rSCAN gives Hf2Si4C3Ge3 (P3m1) a calculated electronic band gap of 0.00 eV.

vdW-DF-C09 gives open-framework Si (Si24) (uniaxially strained by -3.6% along [010]) a calculated electronic band gap of 0.27 eV. As measured, unstrained Si (Cmcm) has a band gap of 1.29 eV (powder, optical absorption edge).

r2SCAN+rVV10 gives ordered GaTe0.5S0.5 (P-6m2, #187) ((0001)-plane biaxial strain: +1.5%) a calculated electronic band gap of 0.27 eV.

rSCAN gives ordered PbZr0.5Ti0.5O3 (Imm2, #44) (remark: doubtful: the cell's symmetry or starting geometry may have kept it from a lower structure) a calculated electronic band gap of 2.69 eV.

GLLB-SC gives ordered Hf0.25Zr0.25Ti0.5S2 (Pm, #6) a calculated electronic band gap of 1.19 eV.

DFT (PBEsol) predicts that CdMnS2 (C2/m, #12) ((001)-plane biaxial strain: +3%) has a calculated electronic band gap of 0.52 eV. Experimentally, unstrained Mn0.5Cd0.5S (alloy) has an optical gap of 2.24 eV (powder, direct-gap plot, (αhν)^2, diffuse reflectance Tauc plot).

PBE0 predicts that ordered Mg0.5Zn0.5O (R3m, #160) has a calculated electronic band gap of 4.08 eV. Experiment gives Mg0.5Zn0.5O (alloy) a band gap of 4.5 eV (film).

HSE06@PBE gives ordered ZnS0.5Te0.5 (P3m1, #156) ((11-20)-plane biaxial strain: -2.25%) a calculated electronic band gap of 1.03 eV. In experiments on unstrained ZnS0.5Te0.5 (alloy), the band gap is 2.36 eV.

DFT (r2SCAN) predicts that AgNi (P4/mmm, #123) (uniaxially strained by -1.2% along [001]) has a calculated electronic band gap of 0.00 eV.

DFT (PBEsol) gives ZrNb2N3 (Immm) (+2.4% biaxial strain in the (100) plane) a calculated electronic band gap of 0.00 eV.

HSE06@PBE gives sinoite (Si2N2O) (+2% strain along [001], no Poisson relaxation) a calculated electronic band gap of 6.32 eV.

PBE0 predicts that Sc2TaNbO8 (I-4) (-1% biaxial strain in the (001) plane) has a calculated electronic band gap of 5.79 eV.

mBJ gives ordered AlTe0.25Se0.375S0.375 (Cm, #8) a calculated electronic band gap of 1.90 eV.

r2SCAN+D3(BJ)-ATM predicts that HfTiO4 (Pmc21) (+1.5% biaxial strain in the (100) plane, other dimensions held) has a calculated electronic band gap of 3.05 eV. Experiment gives HfTiO4 (orthorhombic, Pbcn) an optical gap of 3.42 eV (film, annealed, indirect allowed transition, XPS Hf:Ti 0.38:0.62, optical absorption).

B3LYP predicts that Ge2HfN4 (Cc, #9) ((100)-plane biaxial strain: +1.5%) has a calculated electronic band gap of 3.03 eV.

DFT (r2SCAN) gives MnFe7 (Cmmm, #65) a calculated electronic band gap of 0.00 eV.

DFT (PBEsol) predicts that PbZnSe2 (P3m1, #156) has a calculated electronic band gap of 0.00 eV.

DFT (PBEsol) gives HfZrO4 (I-4m2) (+3% shear strain between [110] and [001]) a calculated electronic band gap of 4.05 eV.

PBEsol+U predicts that CaCoF4 (Cmmm) has a calculated electronic band gap of 2.99 eV.

hybrid DFT (HSE06) gives Sb4OSe4Te (Cm, #8) (remark: doubtful: the step to a band edge, which was taken from another method's bands, may not hold here) a calculated electronic band gap of 0.00 eV.

DFT (PBEsol) gives Sc2GaAlO6 (P-6m2) (+2.4% uniaxial strain along [11-20], other dimensions held) a calculated electronic band gap of 3.05 eV.

WC gives a 2D form of CoNiO4 a calculated electronic band gap of 0.00 eV.

DFT (PBEsol) gives ordered YSc0.5In0.5N2 (P2/m, #10) ((001)-plane biaxial strain: -1.6%) a calculated electronic band gap of 0.64 eV.

r2SCAN+rVV10 predicts that SrMgTe2 (P4/mmm, #123) has a calculated electronic band gap of 0.48 eV.

PBEsol0 gives Tl2SnCl6 (Fm-3m) (-3.6% biaxial strain in the (001) plane, other dimensions held) a calculated electronic band gap of 4.14 eV.

vdW-DF-cx gives ordered Sc0.75In0.25N (R-3m, #166) (external pressure of 15 GPa) a calculated electronic band gap of 0.57 eV.

DFT (LDA) gives Sr2Hg4TlIn (R-3m, #166) (uniaxially strained by -1.2% along [0001]) a calculated electronic band gap of 0.00 eV.

DFT (PBEsol) predicts that Pb5Ge2Si5 (Pmm2) (on the lattice of Sn5Ge2Si5) has a calculated electronic band gap of 0.00 eV.

DFT (r2SCAN) gives a 2D form of HfSnS2Se2 a calculated electronic band gap of 0.00 eV.

DFT (LDA) gives stishovite (SiO2) (P42/mnm) a calculated electronic band gap of 5.08 eV. In experiments on SiO2 (P42/mnm), the optical gap is 8.75 eV (single crystal, 290 K, optical absorption threshold).

HSE06@PBE gives Ba2LaTaO6 (Pmm2, #25) (external pressure of 2 GPa) a calculated electronic band gap of 4.55 eV.

HSE06@PBE gives Cd4S3Se (P3m1) a calculated electronic band gap of 1.62 eV.